Calculations on Li2CuP (P63/mmc, #194) with DFT-PBEsol yield a volume per atom of 13 Å^3/atom. When it is measured, the volume is 13.67 Å³/atom (150 K, diffraction). Calculations on ordered Mg0.5Zn0.5O (P4/mmm, #123) (+3% shear, axes [001] and [100]) with AM05+U yield a strain energy per atom of 3.207 meV per atom and a shear stress σ_s of 3.706 GPa. With GFN1-xTB (tight binding), we obtain for cubic BAs (F-43m, #216) a volume per atom of 13 Å^3/atom. In the lab, BAs (F-43m) shows a volume of 13.63 Å³/atom (diffraction). With PET-OMAD-S (machine-learned potential), we obtain for Ca3CdHg2 (P-3m1, #164) a transverse elastic wave velocity in the polycrystal of 1.758 km s⁻¹ and a Debye temperature (elastic) of 196.5 K. With DFT-PBEsol, we obtain for rock-salt HfC (Fm-3m) a volume per atom of 12 Å^3/atom. With PET-OMAD-S (machine-learned potential), we obtain for Cd2HgSeTe2 (I-4m2, #119) an E_f of -0.3 eV atom⁻¹. Calculations on MgCd2Te3 (I-4m2, #119) with DFT-PBEsol yield an E_f of -0.5 eV atom⁻¹. Calculations on InTe (Fm-3m) with DFT-r2SCAN yield a volume per atom of 30 Å^3/atom. Experimentally, it has a volume of 29.22 Å³/atom (diffraction). With DFT-PBEsol, we obtain for marcasite-type FeSe2 (Pnnm, #58) ((100) in-plane biaxial strain of +1.2%) a strain energy per atom of 4.008 meV per atom and an average in-plane stress (tensile positive) of 3.412 GPa. With HSE06@PBE, we obtain for SrCd2As2 (P-3m1, #164) a computed band gap E_g of 0.9 eV. With DFT-PBEsol, we obtain for La2O2Te (I4/mmm, #139) (remark: doubtful) an effective mass of electrons of 0.51 m₀. Calculations on rock-salt SnAs with PET-OMat-S (machine-learned potential) yield a volume per atom of 24 Å^3/atom.